crystal; symmetry; system; lab value; method; calculated lowest direct band-gap energy E_dir [eV]
Rb2AgCuTe2; P-6m2; on the lattice of K2AgCuTe2; -; PBE0; 2.184
GaAl2N3; Cmc21; -; GaAl2N3 (alloy, P63mc): band gap = 4.87 eV (film, optical transmittance and reflectance); HISS; 5.736
BaSnO3; Cmcm; -; BaSnO3 (cubic perovskite, Pm-3m): smallest direct gap = 3.57 eV (single crystal, 300 K, STEM-EELS); DFT-HSE06; 3.602
triclinic Sr₄ZrPb₃O₁₂; P1̄; -; -; vdW-DF2; 1.405